Simulation summary

Q: What does PBEsol+SOC give for cubic HfO2 (Fm-3m)?
A: The volume per atom is 10.5 Å^3/atom.
In the lab, it shows a volume of 11.15 Å³/atom (diffraction).

Task: estimate the PBE+U result for NiMgGeO4 (Imma).
Answer: magnetization M 0.00 μB per atom

Task: estimate the PBE+D3(BJ) result for SiAsCl (Ima2) (under 1 GPa).
Answer: cell length a 5.679 Å, unit-cell edge length b 9.219 Å, unit-cell edge length c 5.704 Å, density 3.080 g/cc, average nearest-neighbor distance ⟨d_NN⟩ 2.292 Å and shortest Cl–X distance (X in the first shell) 2.348 Å

Q: What does PBE+U give for ZnInMnO4 (Imma)?
A: The largest on-site spin moment is 3.900 μB.

Task: estimate the SevenNet-0+D3(BJ) (machine-learned potential) result for Pb2SnTiO6 (P4/mmm).
Answer: minimum optical phonon frequency ω_min at the Γ point (imaginary modes negative) -185.2 cm^-1

Q: What does PBE0 give for VZnAsO6 (Cm)?
A: The computed E_g^dir is 4.542 eV.

Q: What does r2SCAN give for a sheet of MoSnHfS6?
A: The conduction band minimum below the vacuum level is 5.57 eV.

Task: estimate the PBEsol result for Cd2Zn3O5 (I-4m2).
Answer: ΔH_f -1.28 eV per atom

Task: estimate the PBEsol result for BaPbZr2O6 (P4/mmm) (at 9 GPa).
Answer: cell length a 4.101 Å, unit-cell edge length c 8.197 Å, density 7.505 g/cc, average nearest-neighbor distance ⟨d_NN⟩ 2.215 Å, shortest O–X distance (X in the first shell) 2.029 Å and first-shell O bond distance (max.) 2.069 Å

Task: estimate the PET-OMat-S (machine-learned potential) result for B20 CoSi (P213).
Answer: Hill shear modulus 116.1 GPa, E_VRH 295.8 GPa, C11 361.7 GPa, C12 146.0 GPa, C44 122.0 GPa and ν_H 0.274
When CoSi (P213) is measured, the C11 is 354.3 GPa (single crystal, 6.5 K, sound velocities), the C12 is 131.3 GPa (single crystal, 300 K) and the C44 is 115.9 GPa (single crystal, 300 K).

Q: What does PBEsol give for Hf2GeSiO8 (I-4m2) (strained +1.5% in shear between [110] and [001])?
A: The harmonic average of the effective mass of holes over crystal directions is 2.796 m_0, the energy relative to the unstrained structure is 0.767 meV/atom and the shear stress is 1.435 GPa.

Task: estimate the PBEsol result for TiNiGe2 (Pmn21) (-1.5% biaxial strain in the (001) plane).
Answer: computed VBM–CBM gap 0.00 eV

Task: estimate the PBEsol result for ordered HgTe0.5S0.5 (R-3m) (using the Ga2TeS cell parameters).
Answer: density of states within about 0.2 eV of the Fermi energy 0.479 states/eV per atom and Fermi velocity averaged over the Fermi surface 7.201 10⁵ m/s

Task: estimate the PBE result for Sn2Ta2O7 (Fd-3m).
Answer: cell length a 10.72 Å, density 7.659 g/cc and average nearest-neighbor distance ⟨d_NN⟩ 2.094 Å
In experiments on it, a = 10.475 Å (pyrochlore, powder) and the density is 8.33 g/cm³ (sukulaite, synthetic).

Q: What does r2SCAN give for ordered Sc0.75In0.25N (R-3m)?
A: The volume per atom is 11.8 Å^3/atom.

Task: estimate the TPSS result for C11b MoSi2.
Answer: volume per atom 13.3 Å^3/atom
Experimentally, it has a volume of 13.42 Å³/atom (diffraction).

Q: What does SevenNet-0 (machine-learned potential) give for Li3Al2Bi2 (C2/m)?
A: The bulk elastic modulus is 16 GPa.

Task: estimate the PBE result for Hg3SSeTe (P3m1) (remark: doubtful).
Answer: ΔH_f -0.14 eV per atom

Q: What does HSE06@PBE give for Mg2GaAl3O8 (C2/m) (-2.4% biaxial strain in the (100) plane)?
A: The computed E_g^dir is 5.765 eV.

Task: estimate the PET-OMat-S+D3(BJ) (machine-learned potential) result for In2Ga2AsSb3 (Pm) (biaxially strained by -3% in the (100) plane, cell otherwise fixed).
Answer: energy relative to the unstrained structure 21.30 meV/atom and average in-plane stress (σ_xx + σ_yy)/2 (tensile > 0) -4.024 GPa

Q: What does PET-OMAD-S (machine-learned potential) give for ordered Sc0.875In0.125N (P2/m) (uniaxial [001] strain of -3.6%)?
A: The energy relative to the unstrained structure is 17.12 meV/atom and the axial stress under uniaxial loading (tensile positive) is -13.33 GPa.

Task: estimate the rev-vdW-DF2 result for ZrW3Si5 (Cm).
Answer: computed VBM–CBM gap 0.00 eV

Q: What does PBE+D3(BJ) give for a sheet of ordered GaSe0.5S0.5 (remark: doubtful)?
A: The ionization energy is 6.21 eV.

Task: estimate the r2SCAN result for YKS2 (R-3m) (uniaxial [11-20] strain of +1%).
Answer: harmonic average of the effective mass of holes over crystal directions 0.604 m_0, energy relative to the unstrained structure 0.624 meV/atom and axial stress under uniaxial loading (tensile positive) 0.817 GPa